* NiPtFe in P-6m2: DFT (PBEsol) formation energy -0.1 eV/atom
* SnAlPd2 in P21/c, 2 + 2 superlattice: SOGGA11 (remark: doubtful: it includes the strain energy of another functional's geometry) formation energy -0.7 eV/atom
* NiRh4 in I4/mmm: MACE-MPA-0 (machine-learned potential) formation energy 0.0 eV/atom
* ZrNiCuAl in P-3m1: DFT (PBEsol) formation energy -0.5 eV/atom
* Ni2CaGeSi in P4/nmm: MACE-MPA-0 (machine-learned potential) formation energy -0.6 eV/atom
* NiCoMn2Si2 in Pmc21, 1 + 1 superlattice: hybrid DFT (HSE06) (remark: doubtful: it includes the strain energy of another functional's geometry) formation energy -0.3 eV/atom
* MgCaSbI, 2D sheet: DFT (r2SCAN) (remark: doubtful: it includes the strain energy of another functional's geometry) formation energy -1.3 eV/atom
* CuNi3 in Imm2: MACE-MPA-0 (machine-learned potential) formation energy 0.0 eV/atom
* Ag2KFrTe2 in P-3m1: PET-MAD-S 1.6 (machine-learned potential) formation energy -0.7 eV/atom
* AlCuCoRu in P4mm: vdW-DF-cx (remark: doubtful: it includes the strain energy of another functional's geometry) formation energy -0.1 eV/atom
* Cu2SnIn in P-6m2, 1 + 1 superlattice: DFT (r2SCAN) formation energy 0.0 eV/atom
* Ta2AsP in Imm2, 1 + 1 superlattice: DFT (PBEsol) formation energy -0.8 eV/atom
* CdKTlO2 in I4mm: DFT (PBEsol) formation energy -0.8 eV/atom
* Co2FeMnGe2 in P21/c, 2 + 2 superlattice: MACE-MPA-0 (machine-learned potential) formation energy -0.2 eV/atom
* AgHfZrPd in P4mm: DFT (PBEsol) formation energy -0.4 eV/atom
* BaSrO4 in C2/m, 1 + 1 superlattice: DFT (LDA) (remark: doubtful: it includes the strain energy of another functional's geometry) formation energy -2.2 eV/atom
* TiZrLa2Si2 in P-4m2: DFT (r2SCAN) formation energy -0.6 eV/atom
* AuAgTi2 in P2/m, 2 + 2 superlattice: hybrid DFT (HSE06) formation energy -0.2 eV/atom
* Al3CuTiSc in P-6m2, 2 + 2 superlattice: MACE-MPA-0 (machine-learned potential) formation energy -0.4 eV/atom
* Zn2NiCoSc2 in Pmma, 1 + 1 superlattice: DFT (r2SCAN) formation energy -0.3 eV/atom
* TiHfCa2Sb4 in P2/m, 1 + 1 superlattice: r²SCAN-L (remark: doubtful: it includes the strain energy of another functional's geometry) formation energy -0.8 eV/atom
* CsAuSeS in Pmc21, 2 + 2 superlattice: hybrid DFT (HSE06) formation energy -0.6 eV/atom
* trigonal BaSi2: DFT (r2SCAN) formation energy -0.4 eV/atom; vs experiment: BaSi2 (Pnma): formation enthalpy = -140 kJ/mol (powder, Knudsen effusion vapour pressures)
* CuMg2Sr in Cmcm: PET-MAD-S 1.6 (machine-learned potential) formation energy -0.1 eV/atom